formula	symmetry	functional	result	measured
MnPdH<sub>2</sub>	P4/mmm, #123	DFT (r2SCAN)	mean atomic volume 8.6 A^3/atom	-
NaLa<sub>3</sub>ZnO<sub>6</sub>	R-3c, #167	r2SCANh	calculated minimum direct band gap 4.93 eV; mass per unit volume 6.58 g/cm³; energy above the convex hull of competing phases 9 meV/atom	-
ScMnIn	Imma, #74	DFT (r2SCAN)	mean atomic volume 20.3 A^3/atom	-
BaCaF<sub>4</sub>	P4/mmm, #123	DFT (r2SCAN)	formation enthalpy -4.15 eV per atom	-
low quartz (SiO<sub>2</sub>)	-	DFT (r2SCAN)	bulk modulus 38 GPa; shear modulus G 44 GPa; modulus of elasticity in tension 96 GPa	bulk modulus 39 GPa (quartz, 298 K), shear modulus 44.3 GPa (295 K, Voigt-Reuss-Hill average of measured elastic constants), Young's modulus 75.8 GPa (quartz, single crystal, whisker, 2-10 micron)
Ba2MnSbO6	R-3m	PBE+U	largest atom-resolved magnetic moment 4.20 μ_B; saturation magnetization 0.00 T; energy change from FM to the most stable non-FM ordering -15 meV per magnetic atom	-
HfSe<sub>2</sub>S	Pnma, #62	hybrid DFT (HSE06)	calculated E<sub>gap</sub> 1.11 eV	-
LiVPO<sub>4</sub>	Cmcm, #63	PBE+U	mean atomic volume 10.5 A^3/atom	-
ScMoO<sub>4</sub>(IO<sub>3</sub>)	P-1, #2	r2SCAN+D4	mean atomic volume 15.0 A^3/atom	-
half-Heusler MgPdSb	-	DFT (r2SCAN)	shear modulus G 31.9 GPa; modulus of elasticity in tension 86 GPa	-
Y<sub>3</sub>Pt<sub>4</sub>Ge<sub>4</sub>	Immm, #71	DFT (r2SCAN)	net magnetization 0.00 μ_B/atom	-
Ca<sub>2</sub>YbTaO<sub>6</sub>	P2<sub>1</sub>/c, #14	DFT (r2SCAN)	formation enthalpy -3.38 eV per atom	-